Computed values

| compound | symmetry | case | method | remark | result | measured |
|---|---|---|---|---|---|---|
| chromium disilicide (CrSi2) | P6422 | - | HSE | - | computed bandgap 1.31 eV | band gap = 0.35 eV |
| In2GaPAs2 | Imm2 | - | SCAN | doubtful: it includes the strain energy of another functional's geometry | formation energy per atom -0.33 eV atom⁻¹ | - |
| LiF | Fm-3m | at 20 GPa | LDA | - | electron effective mass 1.18 m_0 | - |
| PtNiCuAl | P4mm | - | SCAN | - | DOS within ~0.2 eV of EF 0.464 states/eV per atom; mean Fermi velocity ⟨vF⟩ 4.640 10⁵ m/s | - |
| CoAl3 | P4/mmm | under biaxial strain of +0.8% in the (001) plane | GGA-PBEsol | - | DOS within ~0.2 eV of EF 0.479 states/eV per atom; mean Fermi velocity ⟨vF⟩ 5.484 10⁵ m/s; E(ε) − E(0) 1.267 meV per atom; direction-averaged in-plane stress σip (positive for tension) 1.701 GPa | - |
| HfTiV2O8 | P2 | at 4.5 GPa | r²SCAN | - | DOS within ~0.4 eV of EF 0.264 states/eV per atom; spin polarization ratio near the Fermi energy 99.91 %; largest local spin magnetic moment μ_spin 1.083 μ_B | - |
| Bi2InSb3Se9 | - | atomically thin sheet | PBE+D3(BJ) | doubtful | valence band maximum below the vacuum level 5.37 eV | - |
| L10 NiZn | - | uniaxially strained by +1% along [110] | WC | - | mean atomic volume 11.6 Å³/atom | unstrained NiZn (P4/mmm): volume = 12.19 Å³/atom (diffraction) |